{"formula": "Zr2CaBaO6", "sg": "Pmm2, orthorhombic", "case": "at the lattice parameters of BaSrZr2O6", "xc": "HSE06@PBE", "calculated band-gap energy [eV]": 5.13}
{"formula": "BiHf3", "sg": "P6_3/mmc, hexagonal", "case": "at the lattice parameters of Ti3Bi", "xc": "HSE", "calculated band-gap energy [eV]": 0.00}
{"formula": "zinc-blende aluminium antimonide", "xc": "GW (G0W0 from PBE)", "calculated band-gap energy [eV]": 1.70, "expt.": "band gap = 1.6 eV"}
{"formula": "3R-RhCuO2", "xc": "HSE", "calculated band-gap energy [eV]": 2.27, "expt.": "optical gap = 1.9 eV (roughly, at an unstated temperature, by diffuse reflectance, on a powder)"}
{"formula": "MgNi4S8", "sg": "R-3m", "xc": "HSE", "calculated band-gap energy [eV]": 0.00}
{"formula": "SnPbSSe", "sg": "Pm, monoclinic", "case": "-1% (001) biaxial strain", "xc": "B3PW91", "calculated band-gap energy [eV]": 1.51}
{"formula": "WInO3", "sg": "Pm-3m, cubic", "case": "R-3c starting geometry", "xc": "LDA (VWN)", "calculated band-gap energy [eV]": 0.00}
{"formula": "W2LaLiS8", "sg": "I-4, tetragonal", "xc": "HSE06@PBE", "calculated band-gap energy [eV]": 1.81}
{"formula": "Hg5S3SeTe", "sg": "Imm2, orthorhombic", "case": "under 8 GPa", "xc": "GGA-PBE", "calculated band-gap energy [eV]": 0.00}
{"formula": "SiSn", "sg": "Fmmm, orthorhombic", "case": "under biaxial strain of -3.6% in the (010) plane, other dimensions fixed", "xc": "HSE", "calculated band-gap energy [eV]": 0.00}
{"formula": "TiSiC2", "sg": "P6_3mc, hexagonal", "case": "+3% (0001) biaxial strain", "xc": "HSE", "calculated band-gap energy [eV]": 2.10}
{"formula": "Li2HfWO6", "sg": "R3", "xc": "PBEsol0", "calculated band-gap energy [eV]": 5.01}
{"formula": "Mg4STe3", "sg": "P-4m2", "case": "+1.5% biaxial strain in the (001) plane, other dimensions held", "xc": "HSE06@PBE", "calculated band-gap energy [eV]": 2.79}
{"formula": "Zn3CdSe2Te2", "sg": "Pm, monoclinic", "case": "under biaxial strain of +2.4% in the (001) plane, other dimensions fixed", "xc": "HSE06@PBE", "calculated band-gap energy [eV]": 1.26}
{"formula": "zinc-blende gallium monophosphide", "case": "under 4 GPa", "xc": "PBE+D3(BJ)", "calculated band-gap energy [eV]": 1.58, "expt.": "GaP (F-43m) at ambient pressure: band gap = 2.26 eV (300 K)"}
{"formula": "Hg6SSe2Te3", "sg": "P3m1, trigonal", "case": "at the lattice parameters of Cd6SSe2Te3", "xc": "PBE0", "remark": "doubtful: the k-mesh, or the interpolation on it, may be too coarse", "calculated band-gap energy [eV]": 0.50}
{"formula": "zinc silicon nitride", "sg": "R3m, rhombohedral", "xc": "LAK", "calculated band-gap energy [eV]": 1.36}
{"formula": "SrTi2HfO6", "sg": "R32", "xc": "optB88-vdW", "calculated band-gap energy [eV]": 0.00}
{"formula": "Hf2ZrNbN4", "sg": "P2/m", "case": "+2.4% biaxial strain in the (001) plane", "xc": "r²SCAN", "calculated band-gap energy [eV]": 0.00}
{"formula": "tausonite (strontium titanium trioxide)", "xc": "GW (G0W0 from PBE)", "calculated band-gap energy [eV]": 3.31, "expt.": "band gap = 3.1 eV (powder, diffuse reflectance)"}
{"formula": "HgCdMg3SSe4", "sg": "Pm, monoclinic", "case": "+2.4% (001) biaxial strain", "xc": "HSE06@PBE", "calculated band-gap energy [eV]": 1.50}
{"formula": "SnSiO4", "sg": "F222, orthorhombic", "xc": "HSE06@PBE", "calculated band-gap energy [eV]": 4.25}
{"formula": "Ge3SSeTe", "sg": "P3m1, trigonal", "xc": "HSE06@PBE", "calculated band-gap energy [eV]": 0.37}
{"formula": "cadmium metasilicate", "sg": "C2/m, monoclinic", "case": "-3% (100) biaxial strain", "xc": "GGA-PBEsol", "calculated band-gap energy [eV]": 2.07, "expt.": "unstrained CdSiO3 (P21/c): band gap = 5.1 eV (powder, 10 K, synchrotron UV-VUV luminescence excitation edge)"}
{"formula": "InNa5Se2S2", "sg": "P2_1, monoclinic", "case": "-1% axial strain in the [001] direction", "xc": "PBE0@PBE", "calculated band-gap energy [eV]": 3.38}
{"formula": "GeSi5", "sg": "P31m, trigonal", "xc": "GW (G0W0 from PBE)", "calculated band-gap energy [eV]": 0.88}
{"formula": "FeSbO4", "sg": "Cmmm", "case": "+2.4% uniaxial strain along [010]", "xc": "HSE", "calculated band-gap energy [eV]": 3.18}
{"formula": "HfAl2PbO6", "sg": "R32, rhombohedral", "xc": "HSE", "calculated band-gap energy [eV]": 3.49}
{"formula": "TiZrBa2O6", "sg": "P4/mmm, tetragonal", "case": "+2% axial strain in the [110] direction", "xc": "HSEsol", "calculated band-gap energy [eV]": 3.01, "expt.": "unstrained TiZrBa2O6 (alloy, Pm-3m): band gap = 3.3 eV (diffuse reflectance)"}
{"formula": "NbTa3O10", "sg": "Amm2, orthorhombic", "case": "+1.5% axial strain in the [100] direction", "xc": "GGA-PBE", "calculated band-gap energy [eV]": 2.66}
{"formula": "Cd4SSe2Te", "sg": "Pm, monoclinic", "xc": "GGA-PBEsol", "calculated band-gap energy [eV]": 0.22}
{"formula": "BAlAs2", "sg": "Pmn2_1, orthorhombic", "xc": "PBE+D3(BJ)", "calculated band-gap energy [eV]": 0.58}